Computed values

PBE gives HgSc2S4 (P-42m, no. 111) (remark: without LO-TO splitting) a highest zone-center phonon frequency of 334 cm⁻¹.
rigid-ion Morse (force field) gives ordered Ge0.4Si0.6O2 (C2, no. 5) (remark: without LO-TO splitting) a highest zone-center phonon frequency of 1039 cm⁻¹.
PBEsol predicts that TiSi (Cmmm, no. 65) (-1.6% (010) biaxial strain) (remark: without LO-TO splitting) has a highest zone-center phonon frequency of 381 cm⁻¹.
LDA gives Hg2MgSTe2 (Imm2, no. 44) (remark: doubtful: the pseudopotential, basis or grid may have caused an error; without LO-TO splitting) a highest zone-center phonon frequency of 318 cm⁻¹.
PBE predicts that TaAg (Cmmm, no. 65) (remark: without LO-TO splitting) has a highest zone-center phonon frequency of 157 cm⁻¹.
PBE gives AlBN2 (Cm, no. 8) (+1% (001) biaxial strain) (remark: without LO-TO splitting) a highest zone-center phonon frequency of 1110 cm⁻¹.
PBEsol predicts that ordered W0.5Mo0.5O3 (P4mm, no. 99) (-2.4% (001) biaxial strain) (remark: without LO-TO splitting) has a highest zone-center phonon frequency of 1082 cm⁻¹.
GFN1-xTB (tight binding) predicts that ZrSSe (P3m1, no. 156) (remark: doubtful: it relaxed to a cell whose proportions differ from the given one's by over 8%; without LO-TO splitting) has a highest zone-center phonon frequency of 248 cm⁻¹.
PET-OMat-S (machine-learned potential) predicts that NbSi3C4 (P3m1, no. 156) (remark: without LO-TO splitting) has a highest zone-center phonon frequency of 844 cm⁻¹.
PBEsol gives Al2NP (R3m, no. 160) (+3% (0001) biaxial strain) (remark: without LO-TO splitting) a highest zone-center phonon frequency of 640 cm⁻¹.
TPSS predicts that a sheet of PbI2 (biaxial strain ε_∥ = +1%) (remark: without LO-TO splitting) has a highest zone-center phonon frequency of 115 cm⁻¹.
PET-OMat-S (machine-learned potential) gives NaLaAsI (P4/mmm, no. 123) (remark: without LO-TO splitting) a highest zone-center phonon frequency of 168 cm⁻¹.
MS2 predicts that NbMo (Pm-3m) (remark: without LO-TO splitting) has a highest zone-center phonon frequency of 260 cm⁻¹.
PBEsol gives ordered AlP0.75As0.25 (R3m, no. 160) (remark: without LO-TO splitting) a highest zone-center phonon frequency of 454 cm⁻¹.
PET-OMat-S (machine-learned potential) predicts that Sn5Zn3S7Se (P3m1, no. 156) (remark: without LO-TO splitting) has a highest zone-center phonon frequency of 327 cm⁻¹.
PET-OMat-S (machine-learned potential) gives Mn6Pt5Cu (Pmmm, no. 47) (remark: without LO-TO splitting) a highest zone-center phonon frequency of 249 cm⁻¹.
PET-OMAD-S+D3(BJ) (machine-learned potential) gives CuPt-ordered InP0.5As0.5 (R3m, no. 160) (-1.5% (0001) biaxial strain) (remark: without LO-TO splitting) a highest zone-center phonon frequency of 320 cm⁻¹.
PBE gives a sheet of WPCl (remark: without LO-TO splitting) a highest zone-center phonon frequency of 389 cm⁻¹.
PET-OMat-S (machine-learned potential) gives BaLu2Zr (P-6m2, no. 187) (remark: without LO-TO splitting) a highest zone-center phonon frequency of 146 cm⁻¹.
PBEsol gives CdS (P6_3mc, no. 186) (remark: without LO-TO splitting) a highest zone-center phonon frequency of 296 cm⁻¹. Experiment gives CdS (F-43m) a highest zone-centre phonon of 246 cm⁻¹ (film, 4.1 nm, 100 K, in situ resonant Raman).
MACE-MPA-0 (machine-learned potential) gives TaCo2Al (P4/mmm, no. 123) (remark: doubtful: it relaxed to a cell whose proportions differ from the given one's by over 8%; without LO-TO splitting) a highest zone-center phonon frequency of 311 cm⁻¹.
PBEsol predicts that MoAl2 (P4/mmm, no. 123) (+1.5% (001) biaxial strain) (remark: without LO-TO splitting) has a highest zone-center phonon frequency of 363 cm⁻¹.
PET-MAD-S 1.6 (machine-learned potential) gives PaIr3 (Pm-3m, no. 221) (+2.4% (001) biaxial strain) (remark: without LO-TO splitting) a highest zone-center phonon frequency of 155 cm⁻¹.
PBEsol gives GeSc2Te4 (I-4m2, no. 119) (remark: without LO-TO splitting) a highest zone-center phonon frequency of 225 cm⁻¹.
PBEsol gives AuCuO (Cmme, no. 67) (remark: without LO-TO splitting) a highest zone-center phonon frequency of 673 cm⁻¹.
MACE-MPA-0 (machine-learned potential) gives NaLiCu2Se2 (P4mm, no. 99) (remark: without LO-TO splitting) a highest zone-center phonon frequency of 211 cm⁻¹.
PBEsol gives CaAl2Si2-type BaCd2As2 (P-3m1, no. 164) (remark: without LO-TO splitting) a highest zone-center phonon frequency of 165 cm⁻¹.
PBEsol gives cubic Ag2O (Pn-3m) (-1% biaxial strain in the (001) plane) (remark: without LO-TO splitting) a highest zone-center phonon frequency of 573 cm⁻¹. In experiments on unstrained Ag2O (Pn-3m), the highest zone-centre phonon is 540 cm⁻¹ (powder, 300 K, far-infrared absorption).
MACE-MPA-0 (machine-learned potential) predicts that Pb2HfRuO6 (I4/m) (remark: without LO-TO splitting) has a highest zone-center phonon frequency of 721 cm⁻¹.
PBEsol gives anatase TiO2 (I41/amd) (+1.5% shear strain between [100] and [001]) (remark: without LO-TO splitting) a highest zone-center phonon frequency of 622 cm⁻¹. As measured, unstrained TiO2 (anatase, I41/amd) has a highest zone-centre phonon of 639 cm⁻¹ (powder, Raman).
PBE gives GeHfN2 (R-3m, no. 166) (remark: without LO-TO splitting) a highest zone-center phonon frequency of 551 cm⁻¹.
PBEsol predicts that Cs2LiBiBr6 (Fm-3m, no. 225) (uniaxially strained by -0.5% along [111]) (remark: without LO-TO splitting) has a highest zone-center phonon frequency of 207 cm⁻¹.